Simulation summary

compound  space group  case  method  remark  result  measured
Mn2NiCuSb2  R3m  -  WC  -  electronic density of states near the Fermi level (within about 0.2 eV) 0.393 states/eV per atom; degree of spin polarisation around E$_{F}$ -4.44 %; largest local magnetic moment (spin contribution) 3.771 μB  -
PtS$_{2}$  P6$_{3}$/mmc, no. 194  -  r²SCAN+D3(BJ)  -  electronic density of states near the Fermi level (within about 0.2 eV) 0.606 states/eV per atom; total energy relative to the octahedrally coordinated 1T polytype 620.5 meV per atom  -
rhombohedral Sb  -  under uniaxial strain of +1% in the [11$\bar{2}$0] direction, other dimensions fixed  MS2  doubtful  electronic density of states near the Fermi level (within about 0.2 eV) 0.103 states/eV per atom  -
Cr3Si  Pm-3n  -  LAK  -  electronic density of states near the Fermi level (within about 0.2 eV) 0.624 states/eV per atom  -
EuGeN2  P3m1  -  DFT-PBEsol  doubtful  electronic density of states near the Fermi level (within about 0.2 eV) 0.839 states/eV per atom; degree of spin polarisation around E$_{F}$ 87.91 %  -
Hf2N  P42/mnm  -  revPBE  -  electronic density of states near the Fermi level (within about 0.2 eV) 0.414 states/eV per atom  -
awaruite (Ni$_{3}$Fe)  -  (001) biaxial strain, ε$_{∥}$ = +2.4%, ε$_{⊥}$ = 0  DFT-PBE  -  electronic density of states near the Fermi level (within about 0.2 eV) 0.749 states/eV per atom; ⟨v$_{F}$⟩ 3.243 10⁵ m/s; degree of spin polarisation around E$_{F}$ -60.08 %; largest local magnetic moment (spin contribution) 2.919 μB  unstrained Ni3Fe (Pm-3m): ordered moment = 2.75 μB (for Fe, neutron diffraction)
Mn$_{2}$CoPd  P4/mmm, no. 123  -  DFT (LDA)  -  electronic density of states near the Fermi level (within about 0.2 eV) 0.660 states/eV per atom; ⟨v$_{F}$⟩ 2.981 10⁵ m/s; largest local magnetic moment (spin contribution) 3.382 μB  -
PdIr$_{3}$SiGe$_{3}$  Pm, no. 6  -  DFT-PBEsol  -  electronic density of states near the Fermi level (within about 0.2 eV) 0.291 states/eV per atom  -
Au  -  -  DFT (LDA)  -  electronic density of states near the Fermi level (within about 0.2 eV) 0.297 states/eV per atom; ⟨v$_{F}$⟩ 13.03 10⁵ m/s  -
tetragonal LaC2  I4/mmm  +0.8% uniaxial strain along [001]  DFT-PBE  -  electronic density of states near the Fermi level (within about 0.2 eV) 0.355 states/eV per atom; ⟨v$_{F}$⟩ 7.012 10⁵ m/s; strain energy 1.133 meV per atom; axial stress under uniaxial loading (tensile positive) 2.532 GPa  -
MnNi$_{4}$Co$_{5}$  P3m1, no. 156  -  DFT-PBEsol  -  electronic density of states near the Fermi level (within about 0.2 eV) 1.236 states/eV per atom; degree of spin polarisation around E$_{F}$ -45.11 %; largest local magnetic moment (spin contribution) 1.712 μB  -
TaMoAs$_{2}$Cl$_{2}$  Cm, no. 8  uniaxial strain ε = +2.4% along [001]  DFT (LDA)  -  electronic density of states near the Fermi level (within about 0.2 eV) 0.505 states/eV per atom  -
Co$_{3}$Sn$_{2}$  R$\bar{3}$m, no. 166  (0001) biaxial strain, ε = +3%  DFT-PBE  -  electronic density of states near the Fermi level (within about 0.2 eV) 1.105 states/eV per atom; degree of spin polarisation around E$_{F}$ -39.94 %; largest local magnetic moment (spin contribution) 0.521 μB  -
PdPtSe2  R3m  -  DFT (LDA)  -  electronic density of states near the Fermi level (within about 0.2 eV) 0.529 states/eV per atom; ⟨v$_{F}$⟩ 6.736 10⁵ m/s  -
NbWS$_{4}$  P$\bar{6}$m2, no. 187  -  DFT-PBE  -  electronic density of states near the Fermi level (within about 0.2 eV) 0.446 states/eV per atom  -
TiCo  P4/nmm, no. 129  -  DFT (LDA)  -  electronic density of states near the Fermi level (within about 0.2 eV) 1.126 states/eV per atom; ⟨v$_{F}$⟩ 2.757 10⁵ m/s  -
BaNi$_{2}$PAs  P4mm, no. 99  uniaxial strain ε = -1.6% along [110]  DFT-PBE  -  electronic density of states near the Fermi level (within about 0.2 eV) 0.787 states/eV per atom; degree of spin polarisation around E$_{F}$ -44.86 %; largest local magnetic moment (spin contribution) 0.230 μB; strain energy 0.995 meV per atom; axial stress under uniaxial loading (tensile positive) -1.007 GPa  -
K$_{2}$OsF$_{5}$Br  I4mm, no. 107  -  RPBE  -  electronic density of states near the Fermi level (within about 0.2 eV) 0.619 states/eV per atom; degree of spin polarisation around E$_{F}$ -100 %; largest local magnetic moment (spin contribution) 1.456 μB  -
Be$_{2}$YNbSi$_{2}$  P$\bar{3}$m1, no. 164  (0001) biaxial strain, ε = +1%  DFT (LDA)  -  electronic density of states near the Fermi level (within about 0.2 eV) 0.211 states/eV per atom  -
AgGa$_{2}$  I4/mmm, no. 139  -  DFT-PBEsol  -  electronic density of states near the Fermi level (within about 0.2 eV) 0.398 states/eV per atom; ⟨v$_{F}$⟩ 10.92 10⁵ m/s  -
FePdNi$_{2}$  R3m, no. 160  -  DFT (r2SCAN)  -  electronic density of states near the Fermi level (within about 0.2 eV) 0.964 states/eV per atom; ⟨v$_{F}$⟩ 3.285 10⁵ m/s; degree of spin polarisation around E$_{F}$ -70.80 %; largest local magnetic moment (spin contribution) 3.042 μB  -
eta-AuSn$_{4}$  Ccce, no. 68  (001) biaxial strain, ε = -2.25%  PBE+D3(BJ)  -  electronic density of states near the Fermi level (within about 0.2 eV) 0.452 states/eV per atom; mean in-plane stress (negative in compression) -2.365 GPa  -
Sr$_{2}$FeCuO$_{6}$  Fm$\bar{3}$m, no. 225  -  PBE+U  -  electronic density of states near the Fermi level (within about 0.2 eV) 0.478 states/eV per atom; degree of spin polarisation around E$_{F}$ -32.17 %; largest local magnetic moment (spin contribution) 3.190 μB  -
HfWSi$_{4}$  C2/m, no. 12  -  DFT (r2SCAN)  -  electronic density of states near the Fermi level (within about 0.2 eV) 0.267 states/eV per atom  -
NiSi  Pnma, no. 62  keeping the PdSi lattice  DFT (LDA)  -  electronic density of states near the Fermi level (within about 0.2 eV) 0.376 states/eV per atom  -
Mg$_{2}$Co$_{3}$Pd$_{3}$C$_{2}$  P$\bar{4}$m2, no. 115  -  DFT (r2SCAN)  doubtful: a missing or small moment may come from starting with too little spin, or none  electronic density of states near the Fermi level (within about 0.2 eV) 0.541 states/eV per atom  -
HfTe2  P-3m1  -  PBE+rVV10L  -  electronic density of states near the Fermi level (within about 0.2 eV) 0.282 states/eV per atom; ⟨v$_{F}$⟩ 4.704 10⁵ m/s  -
AgAl  R$\bar{3}$m, no. 166  R$\bar{3}$m before relaxation  LAK  -  electronic density of states near the Fermi level (within about 0.2 eV) 0.240 states/eV per atom  -
Hf$_{2}$ZrCN$_{2}$  I4/mmm, no. 139  -  WC  -  electronic density of states near the Fermi level (within about 0.2 eV) 0.254 states/eV per atom  -
AgCu3Ni2Sn2  Pm  +1% biaxial strain in the (001) plane  DFT-PBEsol  -  electronic density of states near the Fermi level (within about 0.2 eV) 0.440 states/eV per atom; strain energy 1.806 meV per atom; mean in-plane stress (negative in compression) 2.031 GPa  -
ordered NbAs$_{0.25}$P$_{0.75}$  Cm, no. 8  (001) biaxial strain, ε = +2%  DFT (LDA)  doubtful  electronic density of states near the Fermi level (within about 0.2 eV) 0.163 states/eV per atom  -